Calculated properties

monoclinic SnS2 (#14)
functional: HSE06
calculated Eg: 3.1 eV
experimental value: SnS2 (P-3m1): band gap 2.2 eV (n-type)

trigonal W2MoVTe8 (#156), (0001)-plane biaxial strain: +1.5%
functional: HSE06
highest spin magnetic moment among all atomic sites: 1.475 μB

cubic TiCr2 (#227), -1.2% strain applied along the [111] axis
functional: PBEsol
V/N: 13 Å^3/atom
experimental value: unstrained TiCr2 (P63/mmc): volume 14.05 Å³/atom (diffraction)

Sc4SnSe3 (Cmmm), -1.5% biaxial strain in the (010) plane
functional: r²SCAN
DOS within ~0.2 eV of EF: 0.436 states/eV per atom
strain energy: 6.442 meV/atom
average in-plane stress (tensile positive): -3.321 GPa

triclinic ordered Cd0.2Mg0.2Zn0.6O (#1), +2.4% strain applied along the [010] axis
functional: HSE06
calculated Eg: 2.4 eV

monoclinic K4ThO4 (#12)
functional: SCAN
remark: doubtful
hole effective mass (harmonic mean over directions): 3.320 m_e

zinc blende CuBr
functional: r2SCAN+rVV10
V/N: 22 Å^3/atom
experimental value: volume 23.03 Å³/atom (diffraction)

trigonal NiPt3O8 (#164), (0001)-plane biaxial strain: +2.25%
functional: r2SCAN+rVV10
unit cell dimension a: 6.233 angstrom
lattice parameter c: 3.989 angstrom
ρ: 9.553 g/cc
average nearest-neighbor distance: 1.977 angstrom
shortest Ni nearest-neighbour distance: 1.940 angstrom
distance from Ni to its farthest first-shell neighbor: 1.940 angstrom

tetragonal Sc2NiIn8 (#123)
functional: MACE-MPA-0 (machine-learned potential)
remark: without LO-TO splitting
top zone-centre optical mode: 183 cm^-1

rhombohedral Ag3TeO3F3 (#146)
functional: HSE06
remark: doubtful: it relaxed to a cell whose proportions differ from the given one's by over 8%
ΔEf: -1.0 eV per atom

rhombohedral BaB2PbO6 (#148)
functional: N12
electron effective mass: 0.97 m_e

monoclinic In4CuO7 (#12), under 16 GPa
functional: LDA
DOS within ~0.4 eV of EF: 0.063 states/eV per atom

tetragonal Nb2AuAl (#139)
functional: PBEsol
bulk elastic modulus: 181 GPa

tetragonal Mn5Fe2Ni7 (#123), (001)-plane biaxial strain: +1.2%
functional: PBEsol+DMFT
calculated Eg: 0.0 eV

tetragonal Sr5Pd (#123)
functional: SevenNet-0 (machine-learned potential)
single-crystal elastic constant C44: 5.03 GPa
Poisson's ratio (Voigt–Reuss–Hill average): 0.319
longitudinal sound velocity vl (polycrystalline): 2.703 km/s
transverse sound velocity vt of the polycrystalline aggregate: 1.393 km/s
Debye temperature from elastic constants: 131.8 K

trigonal HfZrTiO6 (#156)
functional: r2SCAN+rVV10
hole effective mass (harmonic mean over directions): 0.709 m_e

trigonal CGeSi (#164)
functional: PBEsol
V/N: 16 Å^3/atom

tetragonal RbMgAuTe2 (#119)
functional: PBEsol+D3(BJ)
remark: doubtful
hole effective mass (harmonic mean over directions): 0.824 m_e

rhombohedral ordered Cd0.8Hg0.2Se0.4Te0.6 (#160)
functional: LDA
remark: doubtful: it includes the strain energy of another functional's geometry
ΔEf: -0.3 eV per atom

tetragonal Nb2FeIr (#123)
functional: PBEsol
remark: without LO-TO splitting
top zone-centre optical mode: 263 cm^-1

tetragonal LaWO4 (#88)
functional: BEEF-vdW
remark: doubtful: it includes the strain energy of another functional's geometry
ΔEf: -2.7 eV per atom

TaNbWMo (P4222)
functional: LDA
remark: doubtful: it includes the strain energy of another functional's geometry
energy per atom referenced to the F-43m atomic arrangement: -2.007 meV/atom

rhombohedral ordered In0.75Ga0.25P (#166), under 6 GPa
functional: AM05
remark: doubtful: the k-mesh, or the interpolation on it, may be too coarse
DOS within ~0.2 eV of EF: 0.457 states/eV per atom

Ir2I5Br (Cm)
functional: r²SCAN
remark: doubtful: it includes the strain energy of another functional's geometry
ΔEf: -0.4 eV per atom